First-principles data

Nb2CAs MAX phase (P63/mmc) by MS2 → bulk modulus B_0 219 GPa; vs measured: bulk modulus = 224 GPa (295 K, synchrotron X-ray diffraction in a diamond anvil cell to 41 GPa)
D8m Cr5Si3 by revTPSS → enthalpy of formation -0.4 eV/atom; vs measured: formation enthalpy = -64 kcal/mol (298 K)
trigonal dilithium hexafluorozirconate by revPBE+D3 → enthalpy of formation -3.4 eV/atom
3C-SiC (F-43m) by DFT-LDA → unit-cell edge length a 4.329 Å; vs measured: a = 4.358 Å (β)
Mn2ZnAs2 (P-3m1, No. 164) by PBE+D3 → m_spin(Mn) 1.08 μ_B
beta-lithium aluminide (Fd-3m, No. 227) by optB86b-vdW → enthalpy of formation -0.2 eV/atom; vs measured: formation enthalpy = -48.1 kJ/mol (298 K)
fcc metallic rhodium by BEEF-vdW → polycrystalline shear modulus G 141 GPa, polycrystalline elastic modulus E 352 GPa, Poisson's ratio (polycrystalline average) 0.251, elastic constant C11 375 GPa, elastic constant C12 166 GPa, elastic constant C13 166 GPa; vs measured: shear modulus = 154.2 GPa (single crystal, Voigt average of elastic constants measured at room temperature), Young's modulus = 378.93 GPa (polycrystal, 298 K), Poisson's ratio = 0.27, C11 = 412.6 GPa (single crystal, 300 K), C12 = 194 GPa (fcc, 300 K)
LuCd4O(BO3)3 (Cm, No. 8) by HSE06+D3 → volume 12 Å³ per atom; vs measured: volume = 11.77 Å³/atom (293 K, diffraction)
cubic elpasolite Cs2KMnF6 by HSE (remark: in the listed cell's axes, as a mean over any domains of the calculated I4/mmm structure) → elastic constant C11 62.7 GPa, elastic constant C12 19.5 GPa, elastic constant C13 19.5 GPa, elastic constant C33 62.7 GPa, elastic constant C44 14.3 GPa, elastic constant C66 14.3 GPa
CsAg5Te3 (P4_2/mnm, No. 136) by revPBE → volume 30 Å³ per atom; vs measured: volume = 27.51 Å³/atom (diffraction)
NdAlGe (I41md) by BLYP → sound velocity, longitudinal 4.47 km s⁻¹, transverse sound velocity 2.59 km s⁻¹, Debye temperature T_D 296 K
antifluorite Mg2Ge (Fm-3m) by HSEsol → unit-cell edge length a 6.341 Å; vs measured: a = 6.38 Å (antifluorite, 298 K)
CsInTe2 (C2/c, No. 15) by HSE06+D3 (remark: it relaxed far from the starting structure) → enthalpy of formation -0.8 eV/atom
YB4 (yttrium tetraboride) (P4/mbm, No. 127) by rVV10 → enthalpy of formation -0.6 eV/atom; vs measured: formation enthalpy = -0.5425 eV/atom (UB4 type, 298 K, reaction calorimetry with Pt)
LiAl(PO4)(OH) (P-1, No. 2) by r²SCAN → enthalpy of formation -2.6 eV/atom
orthorhombic LaFeO3 (Pnma) by r²SCAN0 → enthalpy of formation -3.0 eV/atom; vs measured: formation enthalpy = -1374 kJ/mol (298 K)
fluorite CdF2 (Fm-3m) by revPBE+D3 → calculated E_gap 3.1 eV; vs measured: band gap = 8.0 eV (approximate)
hexagonal Laves phase LaOs2 by revTPSS → enthalpy of formation 0.0 eV/atom
hcp rhenium by rev-vdW-DF2 → polycrystalline shear modulus G 179 GPa, polycrystalline elastic modulus E 464 GPa, Poisson's ratio (polycrystalline average) 0.295, elastic constant C11 629 GPa, elastic constant C12 276 GPa, elastic constant C13 225 GPa; vs measured: shear modulus = 179 GPa (polycrystal, 293 K), Young's modulus = 469 GPa (297 K), Poisson's ratio = 0.3, C11 = 618.2 GPa (hexagonal, single crystal, 298 K), C12 = 275.3 GPa (hexagonal, single crystal, 298 K), C13 = 195.9 GPa (hexagonal, single crystal, 293 K, ultrasonic)
perovskite YFO by BEEF-vdW (remark: in its own antiferromagnetic order) → magnetic moment per atom 0.0 μB/atom
KY(TeO3)2 (Pnma, No. 62) by GGA-PBE → volume 19 Å³ per atom; vs measured: volume = 17.39 Å³/atom (298 K, diffraction)
sillenite Bi12TiO20 by PBE0 → bulk modulus B_0 57 GPa
Hg7InS6Cl5 (P-1) by r²SCAN+rVV10 → enthalpy of formation -0.6 eV/atom
Ag2VI3O11 (Pbca, No. 61) by HSE → enthalpy of formation -0.6 eV/atom
CuCrO2 (R-3m) by HSE → unit-cell edge length a 2.980 Å, c lattice constant 17.057 Å; vs measured: a = 2.973, c = 17.086 Å (delafossite 3R, ceramic, 300 K, hexagonal setting, powder XRD)
MoB-type tungsten monoboride by revTPSS → enthalpy of formation -0.5 eV/atom; vs measured: formation enthalpy = -71.1 kJ/mol, or -0.368 eV/atom (tetragonal, 298 K)
half-Heusler titanium nickel stannide by BLYP → unit-cell edge length a 6.034 Å; vs measured: a = 5.931 Å (half-Heusler, synchrotron powder XRD)
pyrochlore yttrium dititanate by BEEF-vdW → bulk modulus B_0 180 GPa; vs measured: bulk modulus = 204 GPa (high-pressure X-ray diffraction)
Ta4AlC3 MAX phase by rev-vdW-DF2 → elastic constant C33 379 GPa, elastic constant C44 177 GPa, elastic constant C66 149 GPa
Fe2BP3O12 (P6_3/m, No. 176) by GGA-PBEsol → volume 12 Å³ per atom; vs measured: volume = 11.49 Å³/atom (293 K, diffraction)
Pd2Ga (Pnma, No. 62) by PBE0 → volume 15 Å³ per atom; vs measured: volume = 14.43 Å³/atom (295 K, diffraction)
Na2MnGe2Se6 (I4/mcm, No. 140) by B3LYP → unit-cell edge length a 8.241 Å, c lattice constant 19.553 Å; vs measured: a = 7.772, c = 19.077 Å (153 K, diffraction)